First-principles data

[B3LYP] Ba3Tb2P4S16 (Pbcn): a-axis lattice constant = 19.793 Å, lattice parameter b = 10.600 Å, lattice parameter c = 13.009 Å [experiment: a = 19.113, b = 10.261, c = 12.616 Å (293 K, diffraction, on the paper's own axes)]
[r2SCAN0] orthorhombic perovskite lanthanum gallate: calculated VBM–CBM gap = 6.84 eV [experiment: band gap = 4.4 eV (orthorhombic perovskite)]
[DFT-r2SCAN] rock-salt LaSe (Fm-3m): V/N = 28.5 Å^3/atom [experiment: volume = 27.65 Å³/atom (diffraction)]
[BEEF-vdW] inverse Heusler Fe₂CoGa: V/N = 12.1 Å^3/atom [experiment: Fe2CoGa (Fm-3m): volume = 11.99 Å³/atom (diffraction)]
[DFT-HSE06] cubic strontium titanium oxide (Pm-3m, no. 221): V/N = 11.8 Å^3/atom [experiment: volume = 11.91 Å³/atom (diffraction)]
[MS2] rhombohedral bismuth triselenide (R-3m, no. 166): vL = 2.33 km s⁻¹, shear sound velocity = 1.38 km s⁻¹, Debye temperature TD = 134 K [experiment: Debye temperature = 182 K (0 K)]
[DFT-HSE06] iseite (Mn₂Mo₃O₈): a-axis lattice constant = 5.760 Å, lattice parameter c = 10.323 Å [experiment: a = 5.801, c = 10.273 Å (298 K, X-ray powder diffraction)]
[PBE0] IrAs₃ (iridium triarsenide) (Im-3, no. 204): ΔEf = -0.59 eV atom⁻¹
[DFT-r2SCAN] LiSrAlF6 (P-31c): shear modulus (isotropic average) = 31.9 GPa, isotropic Young's modulus = 82.4 GPa, effective isotropic Poisson ratio = 0.291, elastic tensor component C11 = 106 GPa, elastic tensor component C12 = 40.5 GPa, elastic tensor component C13 = 48.8 GPa [experiment: Young's modulus = 109 GPa (trigonal, 300 K)]
[DFT-PBE] body-centered cubic potassium metal: vL = 2.44 km s⁻¹, shear sound velocity = 1.19 km s⁻¹, Debye temperature TD = 88.0 K [experiment: longitudinal speed of sound = 2.47 km/s (293 K), transverse speed of sound = 1230 m/s, or 1.23 km/s (bcc), Debye temperature = 91 K (low-temperature value)]
[r2SCAN+U with independent particles and r2SCAN+U's gap, at 589 nm] nickel orthoborate kotoite, cell and ions relaxed in r2SCAN+U: RI = 1.98, optical birefringence = 0.0460
[evGW0] Tl₃PS₄ (thallium tetrathiophosphate) (Pnma, no. 62), structure from r2SCAN with the rVV10 vdW correction: calculated VBM–CBM gap = 3.25 eV [experiment: band gap = 2.2 eV (from P K emission and absorption edges, error 0.3 eV, X-ray emission and absorption)]
[optB86b-vdW] tetragonal potassium dioxide: V/N = 16.5 Å^3/atom [experiment: volume = 18.16 Å³/atom (diffraction)]
[BLYP] CaCuP2O7 (P21/c): ΔEf = -2.21 eV atom⁻¹
[BEEF-vdW] DyCuGe (P6₃mc, no. 186): ΔEf = -0.67 eV atom⁻¹
[revTPSS] parascandolaite (potassium magnesium trifluoride): elastic tensor component C33 = 134 GPa, elastic tensor component C44 = 46.7 GPa, elastic tensor component C66 = 46.7 GPa [experiment: C44 = 49.83 GPa]
[DFT-HSE06] rock-salt lithium bromide (remark: of the electrons alone, at long wavelengths): RI = 1.80, optical birefringence = 0.000 [experiment: refractive index = 1.784 (at 589.3 nm)]
[BEEF-vdW] scheelite-type gadolinium lithium fluoride: bulk modulus = 72 GPa [experiment: bulk modulus = 76 GPa (Birch-Murnaghan fit)]
[DFT-PBEsol] rock-salt lithium chloride: shear modulus (isotropic average) = 23.7 GPa, isotropic Young's modulus = 58.1 GPa, effective isotropic Poisson ratio = 0.225, elastic tensor component C11 = 63.6 GPa, elastic tensor component C12 = 21.1 GPa, elastic tensor component C13 = 21.1 GPa [experiment: shear modulus = 19.23 GPa (NaCl structure, polycrystal, 298 K, Voigt-Reuss-Hill average of single-crystal constants, from single-crystal elastic constants), Young's modulus = 47.97 GPa (NaCl structure, polycrystal, 298 K, Voigt-Reuss-Hill average of single-crystal constants, from single-crystal elastic constants), Poisson's ratio = 0.245 (298 K), C11 = 49.4 GPa (single crystal, 300 K), C12 = 23.1 GPa (single crystal, 300 K)]
[r2SCAN+DMFT at 600 K, paramagnetic] CuHg(SeO₃)₂ (P2₁/c, no. 14), geometry optimized with r2SCAN: calculated VBM–CBM gap = 3.70 eV
[RPBE] fluorite-type AuGa₂: shear modulus (isotropic average) = 16.6 GPa, isotropic Young's modulus = 45.5 GPa, effective isotropic Poisson ratio = 0.373, elastic tensor component C11 = 73.8 GPa, elastic tensor component C12 = 52.4 GPa, elastic tensor component C13 = 52.4 GPa
[B3LYP] OsO2 (P42/mnm): calculated minimum vertical gap between the valence and conduction bands = 0.70 eV
[DFT-HSE06] Ca5(PO4)3F (P63/m): V/N = 12.6 Å^3/atom [experiment: volume = 12.55 Å³/atom (diffraction)]
[DFT-PBE] chalcopyrite AGS (remark: the highest polar mode's): zone-center TO phonon frequency = 334 cm^-1